DFT results

compound  space group  case  expt.  functional  remark  result
ZrTiVN3  P3m1  Cl substituting for N (next to 3 Ti and 3 V), 16.7% Cl  -  PBEsol  -  lattice constant a 3.062 Å; lattice constant c 8.069 Å; mean distance from the doped site to its 6 nearest neighbours 2.677 Å; change in volume per atom 10.99 %
Heusler MnRh2Ge  No. 225  (110) face, 4.3 Å thick film  -  PBEsol  -  density of states within about 0.2 eV of the Fermi level 0.637 states/eV per atom; spin polarisation near the Fermi level 21.00 %; largest spin moment on one atom 3.815 μB
pyrite-type cobalt ditelluride  -  (110) face, 8.9 Å thick film  bulk CoTe2 (Pnnm): band gap = 0 eV (a metal, no gap)  r2SCAN  -  calculated band gap 0.00 eV
Cs2MnH5F  No. 107  -  -  PBEsol  doubtful  hole mass (harmonic mean over directions) 3.028 m_e; largest spin moment on one atom 2.174 μB